Formula	Space group	System	experimental value	Functional	Remark	Result
SnWSe₄	#187	ε_biax = +2.4% in the (0001) plane	-	LAK	-	density of states N(E) averaged over approximately EF ± 0.2 eV 0.111 states/eV per atom
TiZrN	#31	-	-	LAK	-	density of states N(E) averaged over approximately EF ± 0.2 eV 0.431 states/eV per atom
PbSi₄CGe₄	#8	-	-	DFT-PBEsol	doubtful	density of states N(E) averaged over approximately EF ± 0.2 eV 0.078 states/eV per atom
GaAuSSe	#160	-	-	PBE+D3(BJ)	-	density of states N(E) averaged over approximately EF ± 0.2 eV 0.708 states/eV per atom; mean Fermi velocity ⟨vF⟩ 3.829 10⁵ m/s
tetratin triphosphide	#166	-	-	r2SCAN+rVV10	doubtful	density of states N(E) averaged over approximately EF ± 0.2 eV 0.280 states/eV per atom
MnMo	#65	-	-	DFT-PBE	-	density of states N(E) averaged over approximately EF ± 0.2 eV 0.983 states/eV per atom; mean Fermi velocity ⟨vF⟩ 4.246 10⁵ m/s; electron spin polarization in an energy window around EF 39.29 %; maximum local spin moment 1.643 μB
δ-TaN	Fm-3m	-	-	r2SCAN+SOC	-	density of states N(E) averaged over approximately EF ± 0.2 eV 0.397 states/eV per atom
WVZr₂Se₈	-	two-dimensional (2D) nanosheet	-	DFT-PBEsol	not the ground state	density of states N(E) averaged over approximately EF ± 0.2 eV 0.574 states/eV per atom; electron spin polarization in an energy window around EF 34.49 %
ReTa	#65	-	-	DFT (LDA)	-	density of states N(E) averaged over approximately EF ± 0.2 eV 0.527 states/eV per atom; mean Fermi velocity ⟨vF⟩ 7.030 10⁵ m/s
InAgB2C2	P-3m1	-	-	DFT-r2SCAN	-	density of states N(E) averaged over approximately EF ± 0.2 eV 0.172 states/eV per atom
Sn₂Cu₃Au₃	#38	ε = -4.5% along [010], all other strain components zero	-	DFT-PBEsol	-	density of states N(E) averaged over approximately EF ± 0.2 eV 0.256 states/eV per atom; elastic strain energy 15.78 meV atom⁻¹; axial stress under uniaxial loading (tensile positive) -7.088 GPa
Al₂NiLi	#225	-	-	MS2	-	density of states N(E) averaged over approximately EF ± 0.2 eV 0.246 states/eV per atom; mean Fermi velocity ⟨vF⟩ 9.405 10⁵ m/s
full-Heusler Co₂MnGe	-	-	ordered moment 3.25 μB (for Mn, XMCD)	SCAN	-	density of states N(E) averaged over approximately EF ± 0.2 eV 0.317 states/eV per atom; mean Fermi velocity ⟨vF⟩ 5.331 10⁵ m/s; electron spin polarization in an energy window around EF 85.27 %; maximum local spin moment 3.189 μB
CuCo₂Ru	#8	ε_biax = +1.5% in the (100) plane	-	DFT-PBEsol	-	density of states N(E) averaged over approximately EF ± 0.2 eV 1.301 states/eV per atom; mean Fermi velocity ⟨vF⟩ 2.244 10⁵ m/s; electron spin polarization in an energy window around EF -31.34 %; maximum local spin moment 1.652 μB
Ni₂Pd₃CoSi₃	#119	P = 12 GPa	-	DFT (LDA)	-	density of states N(E) averaged over approximately EF ± 0.2 eV 0.622 states/eV per atom
VMg₄N₄	#215	ε_biax = +1.2% in the (001) plane	-	DFT-PBE	-	density of states N(E) averaged over approximately EF ± 0.2 eV 0.324 states/eV per atom; electron spin polarization in an energy window around EF 99.94 %; maximum local spin moment 0.834 μB
palladium ditelluride	#164	-	-	vdW-DF-cx	-	density of states N(E) averaged over approximately EF ± 0.2 eV 0.506 states/eV per atom
niobium(IV) selenide	-	two-dimensional (2D) nanosheet	-	GFN1-xTB (tight binding)	-	density of states N(E) averaged over approximately EF ± 0.2 eV 1.601 states/eV per atom
PbGeO₂S₂	#65	-	-	r2SCAN+rVV10	-	density of states N(E) averaged over approximately EF ± 0.2 eV 0.501 states/eV per atom
FeTi	#221	-	-	DFT-r2SCAN	-	density of states N(E) averaged over approximately EF ± 0.2 eV 0.192 states/eV per atom; mean Fermi velocity ⟨vF⟩ 5.873 10⁵ m/s
ZnCdPBr	#160	with the lattice vectors of MnZnPBr	-	rev-vdW-DF2	-	density of states N(E) averaged over approximately EF ± 0.2 eV 0.163 states/eV per atom; mean Fermi velocity ⟨vF⟩ 5.686 10⁵ m/s
InTaSe₂	#187	[0001]–[11̄00] shear strain: +4.5%	-	DFT-PBEsol	-	density of states N(E) averaged over approximately EF ± 0.2 eV 0.369 states/eV per atom; mean Fermi velocity ⟨vF⟩ 4.867 10⁵ m/s; elastic strain energy 1.133 meV atom⁻¹; tangential stress 0.319 GPa
murashkoite (iron(III) phosphide)	-	ε_biax = +1% in the (010) plane	-	vdW-DF-C09	doubtful	density of states N(E) averaged over approximately EF ± 0.2 eV 0.230 states/eV per atom
Fe2PtPd3Ni2	Amm2	+3.6% uniaxial strain along [010]	-	DFT-PBEsol	-	density of states N(E) averaged over approximately EF ± 0.2 eV 0.842 states/eV per atom; electron spin polarization in an energy window around EF -60.63 %; maximum local spin moment 3.131 μB; elastic strain energy 8.340 meV atom⁻¹; axial stress under uniaxial loading (tensile positive) 5.901 GPa
WTiO4	Cmmm	+1% biaxial strain in the (010) plane	-	DFT-r2SCAN	-	density of states N(E) averaged over approximately EF ± 0.2 eV 0.619 states/eV per atom; ⟨σ∥⟩ (tension positive) 6.146 GPa
W₃Ta	#223	ε_biax = -2% in the (110) plane	-	DFT-r2SCAN	-	density of states N(E) averaged over approximately EF ± 0.2 eV 0.622 states/eV per atom
Ga₂LiRu	#225	-	-	WC	-	density of states N(E) averaged over approximately EF ± 0.2 eV 0.409 states/eV per atom; mean Fermi velocity ⟨vF⟩ 7.193 10⁵ m/s
Ni₃CoFe₂Mn₂	#99	P = 10 GPa	-	DFT-PBEsol	doubtful	density of states N(E) averaged over approximately EF ± 0.2 eV 1.192 states/eV per atom; electron spin polarization in an energy window around EF 11.34 %
NiPdCoMn	#25	-	-	DFT-r2SCAN	-	density of states N(E) averaged over approximately EF ± 0.2 eV 0.496 states/eV per atom; mean Fermi velocity ⟨vF⟩ 4.533 10⁵ m/s; electron spin polarization in an energy window around EF -45.03 %; maximum local spin moment 3.730 μB
CaCu5-type Co₅Y	-	-	ordered moment 1.74 μB (CaCu5 type, for Co, neutron diffraction)	DFT-PBEsol	-	density of states N(E) averaged over approximately EF ± 0.2 eV 1.573 states/eV per atom; electron spin polarization in an energy window around EF -76.48 %; maximum local spin moment 1.460 μB
VPbS2	P63/mmc	on the lattice of TaPbS2	-	DFT-r2SCAN	doubtful	density of states N(E) averaged over approximately EF ± 0.2 eV 0.473 states/eV per atom
MoTi	#65	-	-	rVV10	-	density of states N(E) averaged over approximately EF ± 0.2 eV 1.265 states/eV per atom; mean Fermi velocity ⟨vF⟩ 4.267 10⁵ m/s